formula, symmetry, system, theory, remark, result, experiment
Cr3N, P6322, "(11-20) surface, 11.5 Å film", DFT (LDA), -, density of states within about 0.2 eV of the Fermi level 1.002 states/eV per atom, -
Ag3GaTe4, I-42m, -, DFT (LDA), -, density of states within about 0.4 eV of the Fermi level 0.576 states/eV per atom, -
GaBN₂, Amm2, -, DFT (LDA), doubtful: it includes the strain energy of another functional's geometry, energy of mixing from BN and GaN in the P-6m2 structure 180.9 meV/atom, -
InNbO4, P2/c, -, DFT-PBEsol, -, volume 12.0 Å³/atom, volume = 11.96 Å³/atom (diffraction)
Mn2Ge, P63/mmc, -, HSE12s, -, density of states within about 0.4 eV of the Fermi level 0.388 states/eV per atom; spin polarisation near the Fermi level -44.23 %; largest spin moment on one atom 3.731 μB, -
CaMg₅Ag₂, Immm, "(100) slab, 7.2 Å thick", hybrid DFT (HSE06), -, density of states within about 0.2 eV of the Fermi level 0.458 states/eV per atom, -
Mn2IrN, P-6m2, -, DFT-PBEsol, -, density of states within about 0.2 eV of the Fermi level 1.003 states/eV per atom; mean Fermi velocity 3.040 10⁵ m/s; shear modulus (Hill average) 190.1 GPa; Young's modulus (Hill average) 486.1 GPa; elastic constant C11 662.1 GPa; elastic constant C12 170.1 GPa, -
TaRh₂, -, "thin (001)-oriented layer, t ≈ 12 Å, outermost Rh atoms replaced with Ir", hybrid DFT (HSE06), -, calculated band gap 0.00 eV, -
Nb₆FeSn₂, P31m, "Sb-for-Sn substitution (SbSn), 1 in every 6 substituted", DFT (r2SCAN), -, lattice constant a 7.428 Å; lattice constant c 3.424 Å; mean distance from the doped site to its 9 nearest neighbours 2.852 Å; change in volume per atom -0.086 %, -
Ta₄Ir₄Al₇Pb, Fmm2, near configuration, DFT (r2SCAN), -, density of states within about 0.4 eV of the Fermi level 0.320 states/eV per atom, -
Mg₂ScPd₂, P-3m1, "(10-11) slab, 12.7 Å thick", hybrid DFT (HSE06), -, work function 3.57 eV, -
PtSi₂, Pnnm, "Ir-for-Pt substitution (IrPt), 1 in every 8 substituted", DFT (r2SCAN), -, lattice constant a 5.635 Å; lattice constant b 6.038 Å; lattice constant c 2.803 Å; mean distance from the doped site to its 8 nearest neighbours 2.525 Å; change in volume per atom -0.491 %, -
MgHf₂C, R3m, "(11-20) slab, 6.5 Å thick", DFT-PBEsol, -, density of states within about 0.2 eV of the Fermi level 0.672 states/eV per atom, -
UAs₂, P4/nmm, "(100) slab, 9.8 Å thick", DFT-PBEsol, -, surface energy 1.52 J/m2, -
Sc₃Au₂CuZn₃, P-62m, "(10-10) slab, 12.2 Å thick", DFT (r2SCAN), -, surface energy 1.60 J/m2, -
Ca5In2, C2/c, "neutral In vacancy, 28-atom cell, In-rich", hybrid DFT (HSE06), doubtful: it includes the strain energy of another functional's geometry, formation energy 2.28 eV, -